Task: estimate the GFN1-xTB (tight binding) result for 2H-carborundum in P6₃mc, No. 186 (+1.5% biaxial strain in the (10-10) plane).
Answer: theoretical band-gap energy 2.60 eV
In experiments on unstrained SiC (2H, P63mc), the band gap is 3.2 eV.

Task: estimate the DFT-PBEsol result for beta-tin Si in I41/amd.
Answer: atomic volume 15.1 Å³/atom
In the lab, Si (Fd-3m) shows a volume of 20.02 Å³/atom (298 K, diffraction).

Task: estimate the DFT (LDA) result for breithauptite (NiSb) in P63/mmc (remark: doubtful).
Answer: mean Fermi velocity ⟨vF⟩ 6.116 10⁵ m/s

Q: What does r2SCANh give for delafossite copper aluminum dioxide in R-3m, No. 166?
A: The theoretical band-gap energy is 3.17 eV.